{"formula": "Ga3AlSb4", "sg": "P-43m", "xc": "r2SCAN+rVV10", "volume [Å³/atom]": 28.6}
{"formula": "beta-Zn₂P₂O₇", "lab value": "Zn2P2O7 (C2/c): volume = 11.02 Å³/atom (350 K, diffraction)", "xc": "DFT-HSE06", "volume [Å³/atom]": 10.9}
{"formula": "SrLaScO4", "sg": "Cmc21", "xc": "DFT-HSE06", "volume [Å³/atom]": 14.7}
{"formula": "Ir₂Zr₃Y", "sg": "Pmc2₁, No. 26", "xc": "DFT-r2SCAN", "volume [Å³/atom]": 21.4}
{"formula": "Bi₄Au₂K", "sg": "P4₂/mnm, No. 136", "xc": "r2SCAN+rVV10", "volume [Å³/atom]": 29.0}
{"formula": "Au₃Pd₁₂Sb", "sg": "P4/mmm, No. 123", "xc": "DFT-r2SCAN", "volume [Å³/atom]": 15.7}
{"formula": "Zn₂K₃HF₆", "sg": "I4/mmm, No. 139", "xc": "DFT-r2SCAN", "volume [Å³/atom]": 14.2}
{"formula": "Pd₈Ba₂As", "sg": "Amm2, No. 38", "xc": "DFT-r2SCAN", "volume [Å³/atom]": 19.9}
{"formula": "CoMnAs", "sg": "Pnma, No. 62", "xc": "DFT-r2SCAN", "volume [Å³/atom]": 13.3}
{"formula": "In₂Mn₃F₈", "sg": "C2/m, No. 12", "xc": "r2SCAN+U+rVV10", "volume [Å³/atom]": 17.8}
{"formula": "VInO₄-V", "lab value": "VInO4 (Cmcm): volume = 13.53 Å³/atom (diffraction)", "xc": "r2SCAN+rVV10", "volume [Å³/atom]": 10.9}
{"formula": "MnSc₁₅C₈", "sg": "P3m1, No. 156", "xc": "DFT-r2SCAN", "volume [Å³/atom]": 17.6}
{"formula": "Ti2SnO6", "sg": "Pbcn", "case": "no spin", "xc": "DFT-r2SCAN", "volume [Å³/atom]": 10.7}
{"formula": "PtZn₃Cd₈Te₁₂", "sg": "P1, No. 1", "xc": "r2SCANh", "volume [Å³/atom]": 32.5}
{"formula": "TiAs₂", "sg": "Pnnm, No. 58", "xc": "DFT-r2SCAN", "volume [Å³/atom]": 17.2}
{"formula": "NiPt₂Ge", "sg": "Immm, No. 71", "case": "spin-restricted", "xc": "DFT-r2SCAN", "volume [Å³/atom]": 13.9}
{"formula": "TaSe₂", "sg": "P6̄m2, No. 187", "lab value": "TaSe2 (P63/mmc): volume = 21.67 Å³/atom (diffraction)", "xc": "rev-vdW-DF2", "volume [Å³/atom]": 21.9}
{"formula": "Au₈Ag₇LiF₃₂", "sg": "C2, No. 5", "case": "spin-restricted", "xc": "PBE0", "volume [Å³/atom]": 15.7}
{"formula": "ordered Sc₂Se₀.₅S₂.₅", "sg": "Cm, No. 8", "xc": "DFT-r2SCAN", "volume [Å³/atom]": 21.9}
{"formula": "Ti₂HfC₃", "sg": "P3̄m1, No. 164", "xc": "DFT-r2SCAN", "volume [Å³/atom]": 10.9}
{"formula": "Ti₈BN₇", "sg": "Fm3̄m, No. 225", "case": "spin-restricted", "xc": "DFT-r2SCAN", "volume [Å³/atom]": 9.7}
{"formula": "Ni₄₇Ge₁₆Si", "sg": "I4/mmm, No. 139", "xc": "DFT-r2SCAN", "volume [Å³/atom]": 11.1}
{"formula": "In₂HgCu₂S₅", "sg": "C222₁, No. 20", "xc": "r2SCAN+rVV10", "volume [Å³/atom]": 21.8}
{"formula": "AlZn₂Nb", "sg": "P4/mmm, No. 123", "xc": "DFT-r2SCAN", "volume [Å³/atom]": 15.0}
{"formula": "CsK₂ScP₂O₈", "sg": "P3̄m1, No. 164", "lab value": "volume = 14.72 Å³/atom (293 K, diffraction)", "xc": "DFT-r2SCAN", "volume [Å³/atom]": 14.7}
{"formula": "CeCsS₂", "sg": "R3̄m, No. 166", "xc": "DFT-r2SCAN", "volume [Å³/atom]": 32.1}
{"formula": "SnZn₇Mg₄₀N₃₂", "sg": "Imm2, No. 44", "xc": "r2SCANh", "volume [Å³/atom]": 12.2}
{"formula": "FeSi-type RuGe", "xc": "DFT-r2SCAN", "volume [Å³/atom]": 14.3}
{"formula": "ilmenite-type AgSbO₃", "lab value": "AgSbO3 (Fd-3m): volume = 13.44 Å³/atom (298 K, diffraction)", "xc": "optB86b-vdW", "volume [Å³/atom]": 14.0}
{"formula": "Bi₃Se₄", "sg": "R3̄m, No. 166", "lab value": "volume = 29.67 Å³/atom (diffraction)", "xc": "vdW-DF-cx", "volume [Å³/atom]": 28.3}
{"formula": "Ac2InTe", "sg": "Fm-3m", "xc": "DFT-r2SCAN", "volume [Å³/atom]": 35.0}
{"formula": "Ti6AlSn", "sg": "P-6m2", "xc": "r2SCAN+rVV10", "volume [Å³/atom]": 17.1}